Fe<sub>4</sub>IrMnSi<sub>2</sub> (iron iridium manganese silicide) (P-4m2, no. 115)
functional: r²SCAN
remark: doubtful
volume: 11.8 Å³/atom

intermetallic MgTaCo<sub>2</sub> (Fm-3m, no. 225), in the MgTaRu<sub>2</sub> lattice
functional: GGA-PBEsol
bulk modulus: 107 GPa

Sn3Sc2Se3Te3 (C2/m)
functional: r²SCAN
energy of formation: -0.81 eV/atom

Bi<sub>2</sub>TlS<sub>4</sub>Cl (C2/m, no. 12), pressure: 1.5 GPa
functional: r²SCAN
calculated smallest direct gap: 1.531 eV

Mo<sub>2</sub>S<sub>2</sub>SeTe (P3m1, no. 156)
functional: GW (G0W0 from PBE)
calculated band gap: 0.95 eV

AuBiO2 (P63/mmc)
functional: DFT-LDA
remark: doubtful: the gap is so narrow that the bands may be inverted
mean electron mass: 0.43 m_e

Y<sub>5</sub>NiSe<sub>4</sub> (yttrium nickel selenide) (I4/m, no. 87), +0.8% biaxial strain parallel to (001)
functional: MACE-MPA-0 (machine-learned potential)
energy relative to the unstrained cell: 1.405 meV/atom
mean in-plane stress, positive in tension: 1.132 GPa

indium bismuthide (P4/nmm, no. 129), +4.5% biaxial strain parallel to (100)
functional: GGA-PBEsol
volume: 30.5 Å³/atom
measured: unstrained InBi (P4/nmm): volume = 29.88 Å³/atom (diffraction)

ordered Al<sub>0.75</sub>Ga<sub>0.25</sub>O (C2, no. 5)
functional: vdW-DF
remark: doubtful
mean electron mass: 0.95 m_e

intermetallic Rh<sub>2</sub>Sn<sub>3</sub>Pb (Fmm2, no. 42)
functional: HSE
energy of formation: -0.42 eV/atom

TaPt<sub>3</sub>Se<sub>8</sub> (tantalum platinum selenide) (C2/m, no. 12), [001] axis strained uniaxially by +1.6%
functional: rVV10
density of states within about 0.4 eV of the Fermi level: 0.354 states/eV per atom
energy relative to the unstrained cell: 1.563 meV/atom
uniaxial stress, positive in tension: 1.296 GPa

BaMoPO6 (P312, no. 149)
functional: MACE-MPA-0 (machine-learned potential)
elastic constant C44: 32.26 GPa
Poisson's ratio (Hill average): 0.319
longitudinal speed of sound in a polycrystal: 5.674 km/s
transverse speed of sound in a polycrystal: 2.927 km/s
elastic Debye temperature: 402.7 K